Within PBE0@PBE, Li3Sb [No. 225] is found to have a computed band gap E_g of 1.83 eV. Experimentally, Li3Sb (Fm-3m) has a band gap of 1.25 eV (β).

Within PBEsol, Pd [Fm-3m] is found to have a ρ_calc of 12.14 g cm⁻³, an average distance from each atom to its closest neighbor of 2.741 Å, a lattice parameter along the a axis of 3.876 Å and a ⟨d_NN⟩ (Pd site, 12-fold coordination) of 2.741 Å. When it is measured, the density is 12 g/cm³ (at STP) and a = 3.89 Å (cubic).

Within PBEsol, HgH2 [P42/mnm] is found to have an average volume per atom of 14.6 Å3/atom.

ZnO (at 4 GPa) was studied in B3LYP, where its computed E_g^dir equals 2.958 eV. In experiments on ZnO (P63mc) at ambient pressure, the band gap is 3.44 eV.

B2 MgAg [Pm-3m] (+4.5% biaxial strain in the (001) plane) was studied in LDA (remark: doubtful: the k-mesh, or the interpolation on it, may be too coarse; without LO-TO splitting), where its highest optical phonon frequency at Γ equals 210 cm-1.

Within rSCAN, rock-salt NaCl [Fm-3m] is found to have an electron effective mass m* of 0.40 m₀.

Au (-2% biaxial strain in the (001) plane) was studied in PBEsol, where its resistivity–mean free path product in the basal plane equals 8.406 10⁻¹⁶ Ω m², its ρ_0λ along c equals 8.187 10⁻¹⁶ Ω m² and its mean biaxial stress (tension positive) equals -2.402 GPa.

Nb (at 15 GPa) was studied in PBEsol, where its density of states N(E) averaged over approximately E_F ± 0.2 eV equals 1.355 states/eV per atom, its avg. Fermi velocity v_F equals 6.157 10⁵ m/s, its free-carrier plasma energy averaged over all directions equals 10.11 eV and its product of resistivity and electron mean free path, averaged over directions equals 3.607 10⁻¹⁶ Ω m². In the lab, Nb (Im-3m) at ambient pressure shows a plasma energy of 7.91 eV (from infrared Drude fit, optical) and a product of resistivity and mean free path of 3.7 10⁻¹⁶ Ω m² (the empirical constant of Goodman and Kuhn).